Q: What does HSE06 hybrid DFT give for Co6RhRu3 [P3m1] (uniaxial [1-100] strain of +1.5%) (remark: doubtful)?
A: The net magnetic moment μ is 1.5 μB per atom.

Task: estimate the DFT-LDA result for Al2Cu3Ni2Ti3 [Pm].
Answer: net magnetic moment μ 0.0 μB per atom

Q: What does HSE06 hybrid DFT give for VTe (vanadium monotelluride) [Cmcm] (-1% equibiaxial strain in (001))?
A: The net magnetic moment μ is 0.0 μB per atom.

Task: estimate the optB88-vdW result for Au2MnPt9 [P4/mmm] (-1.5% equibiaxial strain in (100)).
Answer: net magnetic moment μ 0.4 μB per atom

Measurements on unstrained Cu2MnSnS4 (I-42m) find a saturation moment per atom of 0.5875 μB (in a saturating field, 1.4 K, vibrating-sample magnetometry).
Q: What does DFT-LDA give for stannite-type copper manganese tin sulfide (uniaxial [001] strain of -0.5%)?
A: The net magnetic moment μ is 0.6 μB per atom.

Q: What does HSE06 hybrid DFT give for CuHfMgO4 [Imma]?
A: The net magnetic moment μ is 0.1 μB per atom.

As measured, Co7Hf (hexagonal) has a saturation moment per atom of 0.997 μB.
Q: What does r2SCAN meta-GGA give for Co7Hf [P-6m2]?
A: The net magnetic moment μ is 1.2 μB per atom.

Task: estimate the HSE06 hybrid DFT result for CrSn2 [P6222] (-1.5% biaxial strain in the (0001) plane).
Answer: net magnetic moment μ 1.2 μB per atom

Task: estimate the r2SCAN+rVV10 result for Al3Co2Cu4Pt [P3m1].
Answer: net magnetic moment μ 0.3 μB per atom

Task: estimate the DFT (PBEsol) result for FeCo4Pt [P6/mmm].
Answer: net magnetic moment μ 1.6 μB per atom

Q: What does DFT (PBEsol) give for Mg5CoNi2O8 [P4/mmm] (remark: not the ground state)?
A: The net magnetic moment μ is 0.3 μB per atom.

Task: estimate the r2SCAN-L result for Ga2Gd [P6/mmm].
Answer: net magnetic moment μ 2.4 μB per atom

Task: estimate the HSE06 hybrid DFT result for MgVO3 [Cmcm].
Answer: net magnetic moment μ 0.2 μB per atom

Q: What does PBEsol+U give for CrHfF6 [I4/mmm] (spins ferromagnetic)?
A: The net magnetic moment μ is 0.5 μB per atom.

Q: What does DFT (PBEsol) give for VCo6Ge [P4/mmm]?
A: The net magnetic moment μ is 0.6 μB per atom.

Q: What does vdW-DF-cx give for Cs2MnF6 (caesium hexafluoromanganate(IV)) [P-3m1]?
A: The net magnetic moment μ is 0.3 μB per atom.

Q: What does r2SCAN-L give for BaMnOsO6 [P312] (-4.5% biaxial strain in the (0001) plane)?
A: The net magnetic moment μ is 0.6 μB per atom.

Task: estimate the DFT (PBEsol) result for CoFeGaRu [F-43m].
Answer: net magnetic moment μ 1.1 μB per atom

Task: estimate the r2SCAN meta-GGA result for FeCoO4 [Imm2].
Answer: net magnetic moment μ 0.2 μB per atom

Q: What does B3LYP give for RbCaVI2Cl4 [C2] (spins ferromagnetic)?
A: The net magnetic moment μ is 0.2 μB per atom.

Task: estimate the HSE06 hybrid DFT result for C6CrSi4W [P3m1] (+1.6% equibiaxial strain in (0001)).
Answer: net magnetic moment μ 0.2 μB per atom

Q: What does PBEsol+U give for Tm2O2S (thulium oxysulfide) [P-3m1] (remark: doubtful: the run may have ended in a false, metastable or unconverged electronic or spin state)?
A: The net magnetic moment μ is 0.8 μB per atom.

Q: What does DFT (PBEsol) give for CoNi9Pt2 [P4/mmm] (uniaxial [100] strain of +1.6%)?
A: The net magnetic moment μ is 0.7 μB per atom.

Q: What does PBEsol+SOC give for AgSnU [P6_3/mmc]?
A: The net magnetic moment μ is 0.8 μB per atom.